Calculated properties

At the r2SCAN level, a substitutional Al impurity at the Co site in γ′-TaCo3 (substitution level 1/24) shows a density of states within about 0.4 eV of the Fermi energy of 0.755 states/eV per atom.
In experiments on TaCo2Al (Fm-3m), the ordered moment is 0.75 μB (for Co). According to PBEsol, Heusler TaCo2Al has a density of states within about 0.4 eV of the Fermi energy of 0.541 states/eV per atom, a spin polarisation near the Fermi level of 0.30 %, a largest atomic spin magnetic moment of 0.980 Bohr magnetons, a magnetocrystalline anisotropy energy (MAE, easy axis positive) of 0.000 meV/atom, a uniaxial magnetocrystalline anisotropy constant Ku (positive for easy axis) of 0.000 MJ/m³ and an atomic orbital magnetic moment (most magnetic element) of 0.053 Bohr magnetons.
At the HSE06 level, CaAg6Ga4 (space group P-6m2) shows a density of states within about 0.4 eV of the Fermi energy of 0.312 states/eV per atom.
At the HSE06 level, Pt2SnSi2 (space group P6_3/mmc) shows a density of states within about 0.4 eV of the Fermi energy of 0.252 states/eV per atom.